Simulation summary

NbRuMo4 (Cmmm) by PBEsol -> density of states within about 0.2 eV of the Fermi level 0.868 states/eV per atom, shear modulus (Hill average) 109.7 GPa, Young's modulus (Hill average) 289.5 GPa, Drude plasma energy (mean over directions) 6.305 eV, resistivity times mean free path, ρλ (mean over directions) 7.110 10⁻¹⁶ Ω m², Poisson's ratio (Hill average) 0.320
FeSb2 (iron diantimonide) (Pnnm) by HSE06 -> calculated smallest direct gap 1.199 eV [experiment: smallest direct gap 0.13 eV (marcasite, optical conductivity)]